## 2H-SnS2 (P-3m1)
HSE06+D3 results
calculated energy band gap: 2.19 eV
measured: optical gap = 2.29 eV (300 K, piezoreflectance)

## CI2LiY2 (P-3m1)
r2SCAN results
density: 5.29 g/cm³
atomization energy per atom: 4.36 eV atom⁻¹
N(EF): 0.352 per eV per atom

## HNTh (R-3m)
r²SCAN+rVV10 results
K: 118 GPa
modulus of rigidity (G): 56 GPa
E: 146 GPa

## C15 LaRu2 (Fd-3m), (111) surface
PBE results
surface energy γ: 1.24 J/m²

## ZrNi2P2 (P-3m1)
r2SCAN results
calculated energy band gap: 0.00 eV

## Be2CLi4O2 (R-3m)
r2SCAN results
density: 2.29 g/cm³
atomization energy per atom: 4.29 eV atom⁻¹

## O-bridged dimer H3C-Si-O-Si-F (ε = −2%)
PBE results
destabilisation due to strain and steric congestion: 0.20 eV per dimer
ionization energy: 4.72 eV

## CaF8Nd8S9 (I4mm)
r2SCAN results
atomic volume: 18.8 Å^3/atom

## Hg2Cd3 (P-3m1), face: (0 0 1)
a learned potential, on slabs that it relaxed and DFT didn't results
mean surface energy γ of the equilibrium morphology (slabs relaxed by ML force field, not by DFT): 0.62 J/m²
Wulff area fraction of the main facet family from slabs relaxed with a machine-learning potential but not with DFT: 34 %
equilibrium crystal shape (ECS) flatness (slabs relaxed by ML potential, not DFT): 1
equilibrium morphology elongation (slabs optimised with an ML potential, not with DFT): 1.33
ECS sphericity from MLFF-relaxed slabs without DFT relaxation: 0.92
relative area of the {001} form in the equilibrium morphology (slabs optimised with a machine-learning force field, not by DFT): 13 %

## rubidium bisulfide (RbHS) (Pnma)
r2SCAN results
hole self-trapping energy: 0.78 eV
self-trapped hole (STH) level above Ev: 2.48 eV

## C8Cs3 (P-6m2)
r²SCAN+rVV10 results
total magnetic moment per atom: 0.00 μB/atom

## TiC/HfO2 (1.8 nm)/SiO2 (0.7 nm) stack with 1 Si in the cap plane, 3 N in the O plane and 4 Hf in the contact plane
Our DFT code (PBE) results
transistor threshold voltage VTH: -0.0464 V
effective work function: 4.16 eV
ideal work of separation: 9.07 J/m²

## Si(O)(O)–O–Si dimer capped with F (left) and SH (right) at a strain of −1.5%
PBE results
destabilisation due to strain and steric congestion: 0.57 eV per dimer

## Ba2O4Th (Pbam)
r2SCAN results
atomic volume: 19.3 Å^3/atom

## GaSb containing 10^19.83 Cd atoms/cm³, grown at 700 °C and anion richness 0.45 (0 = anion-poor, 1 = anion-rich)
VASP (PBEsol with hybrid band edges) results
decimal logarithm of the hole number density per cubic centimetre: 19.83
log10(compensating charge concentration [cm^-3]): 16.75
μ − μ_sat: 0.0147 eV

## SiTeTh (Imm2)
r²SCAN+rVV10 results
atomic volume: 26.6 Å^3/atom

## Ba3OPb (Imma), no spin
PBE results
density: 6.28 g/cm³
atomization energy per atom: 3.73 eV atom⁻¹
N(EF): 0.04 per eV per atom

## La2PbRuZn (Pmc2_1)
r2SCAN results
atomic volume: 25.6 Å^3/atom

## BaScSn (P4/nmm)
r2SCAN results
density: 4.83 g/cm³
decomposition energy (negative if stable): 17 meV per atom
atomization energy per atom: 3.81 eV atom⁻¹
N(EF): 0.21 per eV per atom

## Ca3NPo (211) surface (Pm-3m)
r²SCAN+rVV10 results
surface energy γ: 0.54 J/m²

## PbThF8 (P-1)
r²SCAN+rVV10 results
total magnetic moment per atom: 0.00 μB/atom

## Mg3Al2O6 (C2/m), (10-1) surface
r2SCAN results
surface energy γ: 1.12 J/m²

## AlCu2Mn Heusler alloy (100) surface
RPBE results
hydrogen adsorption energy calculated with the RPBE functional: -0.27 eV

## alpha-uranic oxide (P-3m1)
r2SCAN results
calculated energy band gap: 1.98 eV
measured: UO3 (P-3m1): band gap = 2.26 eV (film, UV-vis spectroscopy)

## zinc-blende BeS (F-43m), (110) surface
r2SCAN results
ionisation energy: 6.74 eV

## BIBO (BiB3O6) (R-3)
an optimally tuned hybrid with spin-orbit coupling results
calculated energy band gap: 6.33 eV
measured: BiB3O6 (C2): band gap = 4.55 eV (single crystal)

## brannerite-type zinc metavanadate
r²SCAN+rVV10 results
density: 4.51 g/cm³
decomposition energy (negative if stable): -18 meV per atom
atomization energy per atom: 5.55 eV atom⁻¹
measured: ZnV2O6 (C2): density = 4350 kg/m³

## Heusler Au2InTh (110) surface
PBE results
surface energy γ: 0.92 J/m²

## 0.65 µm of Al3InP4, doped to 1e15 cm⁻³
band-to-band tunnelling in the simulated diode, from HSE06-matched PBE bands results
remark: an upper limit
log10 of the tunneling current at the breakdown voltage: -20 A/cm²

## LiYF4 (P4/nbm)
r2SCAN results
atomic volume: 11.7 Å^3/atom
measured: LiYF4 (I41/a): volume = 11.93 Å³/atom (diffraction)

## K/Pb co-doped SnSe (K: 10^18.52 cm⁻³, Pb: 10^18.4 cm⁻³, growth temperature: 300 °C, anion share: 1)
Our DFT code (r²SCAN) results
decimal logarithm of the hole number density per cubic centimetre: 19.38
acceptor transition level relative to the VBM: 0.00177 eV
log₁₀ of the solute saturation concentration in cm⁻³: 17.52
μ − μ_sat: 0.116 eV

## Si: silicon with 2 Cu and 1 H added, in charge state −1, structure ef4358
r2SCAN results
E − E_initial: -0.32 eV